Computed values

formula, space group, case, theory, V/N [Å³/atom], experiment
face-centered cubic silver, -, -, r²SCAN, 17, volume = 16.87 Å³/atom (diffraction)
half-Heusler MgPdSb, -, -, PBEsol, 21, -
GaBP2, P-4m2, at 3 GPa, PET-OMat-S (machine-learned potential), 16, -
ceria (CeO2), Fm-3m, at 2.5 GPa, PET-OMat-S (machine-learned potential), 13, CeO2 (Fm-3m) at ambient pressure: volume = 13.20 Å³/atom (diffraction)
L21 HfPd2Al, -, -, LDA, 16, -
ScGaN2, R-3m, -, SCAN, 10, -
A15 W3Si, Pm-3n, -, rev-vdW-DF2, 15, -
MgZnTe2, P-4m2, +1% biaxial strain in the (001) plane, PET-OMAD-S (machine-learned potential), 31, -
B3 zinc oxide, -, -, PBEsol+D3(BJ), 12, "ZnO (P63mc): volume = 11.90 Å³/atom (298 K, diffraction)"
InGaNSb, R3m, -, PBEsol, 21, -
rock-salt calcium telluride, Fm-3m, -, PBE, 33, volume = 31.93 Å³/atom (diffraction)
WNb, Pm-3m, -, r²SCAN, 17, -
Ag3Al, Fm-3m, -, EAM (force field), 18, -
marcasite-type ruthenium diarsenide, Pnnm, -2.25% isotropic strain within the (100) plane, PET-OMat-S (machine-learned potential), 17, unstrained RuAs2 (Pnnm): volume = 16.61 Å³/atom (diffraction)
antifluorite potassium sulfide, -, at 8 GPa, PET-OMat-S (machine-learned potential), 27, K2S (Fm-3m) at ambient pressure: volume = 33.65 Å³/atom (diffraction)
CaZn2Sb2, P-3m1, at 1.5 GPa, r²SCAN, 25, CaZn2Sb2 (P-3m1) at ambient pressure: volume = 25.50 Å³/atom (diffraction)
SrPb3Se4, Pm-3m, -, PET-OMAD-S (machine-learned potential), 29, -
Li8Se3S, Pm-3m, -, PBEsol, 17, -
NaNCO, R3m, -1.5% isotropic strain within the (0001) plane, PBEsol, 14, unstrained NaNCO (R3m): volume = 13.93 Å³/atom (diffraction)
GaAl2PSb2, P3m1, -, LDA, 25, -
Ag3In, Pmm2, -, PET-MAD-S 1.6 (machine-learned potential), 18, Ag3In (Pm-3m): volume = 17.79 Å³/atom (diffraction)
TaMo3, Cmmm, -, PBEsol, 16, -
zinc-blende aluminum phosphide, -, -, r²SCAN, 21, -
KNa3Br4, Pm-3m, -, PET-OMAD-S (machine-learned potential), 29, -